First-principles data

| crystal | space group | system | functional | remark | net spin moment [Bohr magnetons per atom] | experiment |
|---|---|---|---|---|---|---|
| tetragonal HfZr2VN4 | P4mm | - | PBEsol | - | 0.19 | - |
| orthorhombic Rb2CrVF10 | Pmc21 | - | PBE+U | - | 0.00 | - |
| HfTiCr2N4 | P2/m | - | optB88-vdW | - | 0.51 | - |
| BeCr2O4 | Pnma | - | r2SCAN | - | 0.86 | - |
| orthorhombic Ag2NiGeO4 | Pmm2 | biaxially strained by -2% in the (001) plane | PBEsol | - | 0.08 | - |
| tetragonal TiCo2Al | P4/mmm | biaxially strained by +2% in the (110) plane | PBE | - | 0.23 | unstrained TiCo2Al (L2_1, Fm-3m): saturation moment per atom 0.175 μB |
| orthorhombic RbFe2F7 | Cmmm | - | r2SCAN | - | 0.00 | - |
| hexagonal Mn4HgPb | P-6m2 | - | LDA | - | 0.06 | - |
| rhombohedral Nb3Mo3CoAg | R3 | - | PBE | - | 0.17 | - |
| tetragonal MnFe6Pt | P4/mmm | +1% strain applied along the [110] axis | PBE | - | 2.10 | - |
| trigonal Fe3Ir4Ni2Si3 | P-3m1 | - | AM05 | - | 0.86 | - |
| hexagonal IrCo3 | P-6m2 | biaxially strained by +2% in the (0001) plane | PBE | - | 1.28 | - |
| orthorhombic Co2Si | - | FM ordering | PBE | - | 0.20 | - |
| tetragonal Cu6FeO4 | P42/nmc | - | r2SCAN | - | 0.37 | - |
| Cr2SbTe | P-6m2 | - | AM05 | - | 1.46 | - |
| orthorhombic MgCoF4 | Cmmm | - | HSE06 | - | 0.50 | - |
| hexagonal KCo2Mg9 | P6/mmm | - | PBEsol | - | 0.02 | - |
| FeCoSn2 | P6/mmm | +2.4% biaxial strain in the (0001) plane | PBEsol | - | 0.46 | - |
| cubic FeO | F-43m | constrained to the FeN lattice | LDA | doubtful | 0.13 | - |
| hcp Co | P63/mmc | biaxially strained by +0.8% in the (0001) plane | PBE | - | 1.59 | unstrained Co (P63/mmc): saturation moment per atom 1.8 μB (saturation magnetization) |
| cubic SrRuO3 | - | - | MS2 | - | 0.40 | SrRuO3 (Pnma): net moment 0.324 μB/atom (roughly, extrapolated to 0 K, by SQUID magnetometry, on a single crystal) |
| tetragonal Sr2FeNbO6 | P4/mmm | constrained to the Sr2AlNbO6 lattice | LDA | - | 0.29 | - |
| orthorhombic KCr3Si2O9 | Cmcm | - | PBE+U | - | 0.00 | - |
| rhombohedral LaCr12C6 | R-3m | - | PBE | - | 0.00 | - |